Within DFT-r2SCAN, Cd2 Mg1 O5 Zn2 [R3m] is found to have a formation energy from the elements of -1.64 eV atom⁻¹.

Within DFT-PBEsol, Ga2 Li1 Sc1 [R-3m] is found to have a bulk resistivity at room temperature of 30.6 μΩ cm.

Within PBEsol+SOC, C1 Fe1 Mg1 Ni2 [P4/mmm] is found to have a net spin moment of 0.03 μB/atom.

Within WC, Mg1 O3 Zn2 [I4/mmm] (biaxially strained by +1.5% in the (001) plane) is found to have a theoretical Eg (direct) of 2.571 eV. Experimentally, Mg1 O3 Zn2 (alloy, P63mc) has a band gap of 3.99 eV (film, optical transmission).

Within HSE03, TeO3 [R-3c] is found to have a theoretical Eg (direct) of 2.715 eV.

S3 Sr1 [Aea2] was studied in PET-OMAD-S (machine-learned potential), where its volume per atom equals 24.0 Å^3/atom.

Within SevenNet-0 (machine-learned potential), Ge7C [Cm] (remark: doubtful: it relaxed to a cell whose proportions differ from the given one's by over 8%) is found to have a bulk modulus of 58 GPa.

ZnZr2N [R3m] (on the lattice of MgZr2N) was studied in DFT-PBEsol, where its resistivity–mean free path product in the basal plane equals 12.60 10⁻¹⁶ Ω m² and its ρ0λ along c equals 14.66 10⁻¹⁶ Ω m².